Calculated properties

Cs2TeF4Cl2 (I4/mmm); HSE; calculated band gap: 4.09 eV
Ca3SrS4 (P4/mmm); DD-r2SCANH; calculated band gap: 4.18 eV
silver tantalate (R-3); GGA-PBEsol; atomic volume: 13.3 Å³ per atom; vs measured: AgTaO3 (R3c): volume = 12.10 Å³/atom (diffraction)
Sn6NiCoRe4 (Immm); vdW-DF-C09 (remark: doubtful: the cell and its end members may not have kept one structure); Re2CoSn3–Re2NiSn3 mixing energy (Cmmm endmembers as reference): -6.113 meV per atom